First-principles data

[DFT-PBEsol] VNbTaN3 (P-6), (11-20) biaxial strain, ε = +3%: calculated bandgap energy = 0.00 eV
[DFT-PBEsol] TaTiC2 (R-3m): unit-cell parameter a = 3.097 Å, length of lattice vector c = 15.11 Å, mass per unit volume = 10.03 g/cm³, average nearest-neighbor distance = 2.181 Å, shortest Ti nearest-neighbour distance = 2.174 Å, distance from titanium to the furthest atom in its first coordination sphere = 2.174 Å
[DFT (LDA)] Tl3Mg (P63/mmc), -3% uniaxial strain along [11-20] (remark: doubtful): N(E) within ~0.2 eV of E_F = 0.467 states/eV per atom
[DFT-PBE] AlB2P2Sb (P3m1), at 5 GPa: lowest q = 0 optical phonon frequency ν_opt (minus sign if imaginary) = 91.59 cm⁻¹
[PET-OMat-S (machine-learned potential)] NiRuGe4 (R-3m): Hill-averaged shear modulus G_H = 22.46 GPa, modulus of elasticity (Hill average) = 63.45 GPa, elastic stiffness coefficient c11 = 146.3 GPa, elastic stiffness coefficient c12 = 113.4 GPa, elastic stiffness coefficient c13 = 97.97 GPa, elastic stiffness coefficient c33 = 173.3 GPa
[AM05] NbZrPbBaO6 (F-43m): calculated bandgap energy = 0.00 eV
[MACE-MPA-0 (machine-learned potential)] PtCr3N (Pm-3m): mean atomic volume = 11.2 Å³ per atom
[hybrid DFT (HSE06)] Si2C3 (I-4m2), -1.2% uniaxial strain along [001]: calculated smallest direct gap = 2.500 eV
[DFT-PBEsol] InB2Sb3 (Imm2) (remark: doubtful: it includes the strain energy of another functional's geometry): formation enthalpy = 0.42 eV per atom
[DFT (LDA)] CoPdCuIn (F-43m): mean atomic volume = 13.5 Å³ per atom
[hybrid DFT (HSE06)] MgZn7S6Se2 (P3m1): calculated bandgap energy = 2.76 eV
[CHGNet 0.3.0 (machine-learned potential)] NiPdGe2 (P2_1/m), (010) biaxial strain, ε = -3%: mean atomic volume = 15.1 Å³ per atom
[LAK] Zr2SrBaO6 (P4/mmm) (remark: doubtful: it includes the strain energy of another functional's geometry): formation enthalpy = -3.63 eV per atom
[DFT-PBE] ZrGeO4 (P-4m2), at 3 GPa: calculated smallest direct gap = 1.177 eV
[PW91] MoNb5C3B3 (P3m1): N(E) within ~0.4 eV of E_F = 0.441 states/eV per atom
[HSE06@PBE] Li2NbBiO6 (R3), +3.6% biaxial strain in the (0001) plane, other dimensions held: calculated smallest direct gap = 2.658 eV
[SevenNet-0+D3(BJ) (machine-learned potential)] SnGeO4 (Pmn2_1): formation enthalpy = -1.75 eV per atom
[LAK] Sn2SSe (R-3m), (11-20) biaxial strain, ε = -1.5%: mean atomic volume = 27.2 Å³ per atom
[HSE06@PBE] TeSe5 (C2), (001) plane strained biaxially by +2.4%, remaining dimensions unchanged: calculated bandgap energy = 0.79 eV
[rev-vdW-DF2] Mo5Se6Te4 (P3m1): mean atomic volume = 22.3 Å³ per atom
[HSEsol] Al2CO (F-43m): calculated bandgap energy = 0.60 eV
[DFT (LDA)] bcc Ru: mean atomic volume = 13.4 Å³ per atom; vs observed: Ru (P63/mmc): volume 13.55 Å³/atom (diffraction)
[DFT (LDA)] In4Sb3P (P-43m): bulk modulus K = 51 GPa
[SevenNet-0 (machine-learned potential)] TiZrHfO6 (P3m1): mean atomic volume = 10.6 Å³ per atom
[DFT-PBEsol] Ga2InAlO6 (R3): formation enthalpy = -2.15 eV per atom
[DFT (r2SCAN)] La2Ti2O7 (Cmc21): unit-cell parameter a = 3.909 Å, b lattice parameter = 25.59 Å, length of lattice vector c = 5.579 Å, mass per unit volume = 5.778 g/cm³, average nearest-neighbor distance = 1.975 Å, shortest Ti nearest-neighbour distance = 1.782 Å; vs observed: La2Ti2O7 (monoclinic layered perovskite, P21): density 5.78 g/cm³ (theoretical density from unit cell)
[PBE+D3(BJ)] WAs2 (I4/mmm): unit-cell parameter a = 3.119 Å, length of lattice vector c = 10.74 Å, mass per unit volume = 10.61 g/cm³, average nearest-neighbor distance = 2.658 Å
[HSEsol] RbI, 2D form: valence band maximum below the vacuum level = 6.41 eV
[hybrid DFT (HSE06)] Hf2TiSiO8 (I-4m2), +1.2% shear strain between [110] and [001]: calculated smallest direct gap = 5.549 eV
[DFT-PBEsol] CeSb (Fm-3m), (001) biaxial strain, ε = -2%: mass per unit volume = 7.391 g/cm³, average nearest-neighbor distance = 3.065 Å, shortest Ce nearest-neighbour distance = 3.065 Å, distance from cerium to the furthest atom in its first coordination sphere = 3.131 Å, out-of-plane strain normal to (001) = 0.080 %
[PET-OMat-S (machine-learned potential)] TaS2, 2D form: average in-plane Young's modulus Y_2D = 85.72 N/m
[rev-vdW-DF2] SnHfS2Se2 (Pm), pressurized to 3 GPa: mean atomic volume = 22.9 Å³ per atom